Benchmark for Ba2MgC6O6N6 (R-3)

### Volume
| source | value | notes |
|---|---|---|
| DFT (PBEsol) | 11.2 Å³/atom | calculated |
| SevenNet-l3i5 (machine-learned potential) | 11.91 Å³/atom | calculated |
| hybrid DFT (HSE06) | 11.54 Å³/atom | calculated |
| MACE-MPA-0 (machine-learned potential) | 11.94 Å³/atom | calculated |
| DFT (r2SCAN) | 11.39 Å³/atom | calculated |
| measured | 11.37 Å³/atom | 153 K, diffraction |

### Lattice constant c
| source | value | notes |
|---|---|---|
| hybrid DFT (HSE06) | 17.22 Å | calculated |
| measured | 16.976 Å | 153 K, diffraction |

### Lattice constant a
| source | value | notes |
|---|---|---|
| hybrid DFT (HSE06) | 6.972 Å | calculated |
| measured | 6.979 Å | 153 K, diffraction |